Simulation summary

HSEsol predicts that Heusler SnCuNi$_2$ has a cell volume per atom of 13 A^3/atom. Experimentally, SnCuNi2 (Fm-3m) has a volume of 13.05 Å³/atom (diffraction).

rev-vdW-DF2 gives SnGe2C (space group P3m1) a cell volume per atom of 21 A^3/atom.